DFT results

NbMnFe4 [P-6m2] (+2% biaxial strain in the (0001) plane) was studied in DFT-PBE, where its density of states within about 0.4 eV of the Fermi energy equals 0.998 states/eV per atom, its spin polarisation near the Fermi level equals 2.31 %, its largest local magnetic moment (spin contribution) equals 3.361 Bohr magnetons, its E_strained − E_unstrained equals 9.673 meV per atom and its mean in-plane stress (negative in compression) equals 6.112 GPa.
monoclinic Ge6SSe2Te3 [C2] was studied in DFT-PBE, where its cell volume per atom equals 26 Å^3/atom.
tetragonal C3Si [P-4m2] ((001)-plane biaxial strain: -1%) was studied in PET-OMAD-S (machine-learned potential), where its cell volume per atom equals 8 Å^3/atom.
Y3Fe6NiB2 [P63/mmc] was studied in DFT-PBE, where its cell volume per atom equals 14 Å^3/atom.
rock salt vanadium(IV) carbide was studied in PET-OMAD-S (machine-learned potential), where its GH equals 176.8 GPa, its E_Hill equals 439.0 GPa, its elastic stiffness c11 equals 585.8 GPa, its elastic stiffness c12 equals 132.1 GPa, its elastic stiffness c44 equals 149.5 GPa and its isotropic Poisson ratio (VRH) equals 0.242. In the lab, it shows a shear modulus of 157 GPa (298 K), a Young's modulus of 434 GPa (ceramic, 298 K, self-bonded sintered compact) and a Poisson's ratio of 0.22 (298 K).
tetragonal MnCuAlSn [P4mm] was studied in DFT-PBEsol, where its density of states within about 0.4 eV of the Fermi energy equals 0.600 states/eV per atom and its largest local magnetic moment (spin contribution) equals 2.441 Bohr magnetons.
Within MS2, alpha-Sn [Fd-3m] is found to have a cell volume per atom of 35 Å^3/atom. Measurements on it find a volume of 34.19 Å³/atom (diffraction).
tetragonal Rb2MgCoF6 [P4/mmm] was studied in DFT (r2SCAN), where its net magnetization equals 0.0 μB/atom.